Simulation summary

rev-vdW-DF2 predicts that GeO₂Zn in P4mm has an E_f of -1.14 eV per atom.
BLYP gives CuGaSSe in I2₁2₁2₁ (m/n superlattice, m = 1, n = 1) (remark: doubtful: it includes the strain energy of another functional's geometry) an E_f of -0.54 eV per atom.
MACE-MPA-0 (machine-learned potential) gives AlCGaO in R3m (m/n superlattice, m = 1, n = 1) a B0 of 108 GPa.
WC predicts that PdPtGeSi in P21 (2 + 2 superlattice) (remark: doubtful: it includes the strain energy of another functional's geometry) has an E_f of -0.54 eV per atom.
r2SCAN+D3(BJ) gives a sheet of ScSbTe3 (two layers, turned 180°, Te over a deeper Te) (remark: doubtful) an ionization potential of 3.49 eV.
SevenNet-0 (machine-learned potential) predicts that molybdenum mononitride (MoN) in P6₃/mmc has a volume of 10.2 Å3/atom. In the lab, MoN (P63mc) shows a volume of 10.01 Å³/atom (diffraction).
LDA predicts that a 2D sheet of HfSTe (parallel bilayer, Te-on-S stacking) has a calculated band gap of 0.00 eV.
PET-OMAD-S (machine-learned potential) predicts that GeMoSiTi in P6̄m2 (m/n superlattice, m = 2, n = 2) has a shear modulus (VRH average) of 63.03 GPa, a Hill Young's modulus EH of 165.4 GPa, an elastic stiffness constant C11 of 168.9 GPa, an elastic stiffness constant C12 of 106.1 GPa, an elastic stiffness constant C13 of 149.5 GPa and an elastic stiffness constant C33 of 265.5 GPa.
BLYP predicts that GePdPtSiTi₂ in P4̄m2 (m/n superlattice, m = 2, n = 2) (remark: doubtful: it includes the strain energy of another functional's geometry) has an E_f of -0.74 eV per atom.
HSE06 gives a sheet of WSe2 (remark: doubtful: the step to a band edge, which was taken from another method's bands, may not hold here) a CBM depth below vacuum of 3.28 eV.
PBE gives ordered In₀.₂₅Ga₀.₂₅Al₀.₅N in Pm (m/n superlattice, m = 2, n = 2) a volume of 12.2 Å3/atom.
PBE+D3(BJ) gives PtPdTe2Se2 in P2 (2 + 2 superlattice) a volume of 21.9 Å3/atom.